First-principles data

When unstrained Ag (P63/mmc) is measured, the volume is 18.04 Å³/atom (diffraction). PBEsol gives 4H-Ag (P63/mmc) (-2% uniaxial strain along [11-20]) a volume of 16.5 Å³/atom.